Calculated properties

compound	space group	system	theory	remark	result	measured
Rb	Im-3m	-	DFT-r2SCAN	-	crystallographic density D<sub>x</sub> 1.500 g/cm3; average nearest-neighbor distance 4.973 Å; unit cell dimension a 5.742 Å; average nearest-neighbor distance at the 8-coordinate Rb site 4.973 Å	density = 1532 kg/m³ (bcc, 293 K), a = 5.71 Å
F<sub>2</sub>Sn	P4<sub>2</sub>/mnm	-	DFT-PBEsol	doubtful	crystallographic density D<sub>x</sub> 4.590 g/cm3	F2Sn (C2/c): density = 4.85 g/cm³ (293 K)
Ga4NPAs2	Amm2	Imm2 order with 50% unlike pairs	DFT-PBEsol	-	crystallographic density D<sub>x</sub> 5.204 g/cm3; average nearest-neighbor distance 2.194 Å; unit cell dimension a 3.764 Å; length of lattice vector b 7.539 Å; c-axis length 10.65 Å	-
RbW2O6	Fm-3m	-	DFT-PBEsol	-	crystallographic density D<sub>x</sub> 7.762 g/cm3; average nearest-neighbor distance 2.033 Å; unit cell dimension a 7.775 Å; average nearest-neighbor distance at the 12-coordinate Rb site 2.749 Å	-
Mn<sub>4</sub>N<sub>4</sub>Sn	P-43m	-	DFT-PBEsol	doubtful	crystallographic density D<sub>x</sub> 5.846 g/cm3; average nearest-neighbor distance 1.943 Å; unit cell dimension a 4.821 Å; average nearest-neighbor distance at the 4-coordinate Mn site 1.964 Å	-
rock-salt YN	Fm-3m	-1.6% biaxial strain in the (001) plane	DFT-r2SCAN	-	crystallographic density D<sub>x</sub> 5.963 g/cm3; average nearest-neighbor distance 2.409 Å; minimum first-shell distance around N 2.409 Å; longest N–X distance (X = first-shell neighbor) 2.469 Å; (001) out-of-plane strain 0.863 %	unstrained YN (cubic, Fm-3m): density = 5.9 g/cm³ (theoretical density)
zinc blende BP	-	biaxial ε<sub>∥</sub> = +1.5%, (001) plane	DFT-PBE	-	crystallographic density D<sub>x</sub> 2.881 g/cm3; average nearest-neighbor distance 1.985 Å; minimum first-shell distance around B 1.985 Å; longest B–X distance (X = first-shell neighbor) 1.985 Å; (001) out-of-plane strain -0.647 %	unstrained BP (sphalerite, F-43m): density = 2.9 g/cm³ (low-temperature form)
In3Ga2Sb4As	Imm2	-	DFT-PBEsol	-	crystallographic density D<sub>x</sub> 5.625 g/cm3; average nearest-neighbor distance 2.682 Å; unit cell dimension a 4.433 Å; length of lattice vector b 4.444 Å; c-axis length 31.34 Å; average nearest-neighbor distance at the 4-coordinate Sb site 2.745 Å	-
AuCu3-type In<sub>3</sub>Sc	-	-	DFT-PBEsol	-	crystallographic density D<sub>x</sub> 7.312 g/cm3; average nearest-neighbor distance 3.150 Å; unit cell dimension a 4.455 Å; average nearest-neighbor distance at the 12-coordinate Sc site 3.150 Å	a = 4.46 Å (diffraction)
NbSeTe	P63mc	-	PBE+D3(BJ)	-	crystallographic density D<sub>x</sub> 7.105 g/cm3; average nearest-neighbor distance 2.654 Å	-
D023 Al<sub>3</sub>Ti	-	-	DFT-PBE	-	crystallographic density D<sub>x</sub> 3.378 g/cm3; average nearest-neighbor distance 2.756 Å; unit cell dimension a 3.896 Å; c-axis length 16.68 Å; average nearest-neighbor distance at the 12-coordinate Ti site 2.822 Å	a = 5.435, c = 8.591 Å (Al3Ti type, face-centred tetragonal cell); Al3Ti (tetragonal, I4/mmm): density = 3.37 g/cm³
InNaO<sub>2</sub>	P4mm	-	DFT-PBE	-	crystallographic density D<sub>x</sub> 4.707 g/cm3; average nearest-neighbor distance 2.198 Å; unit cell dimension a 4.163 Å; c-axis length 3.456 Å	-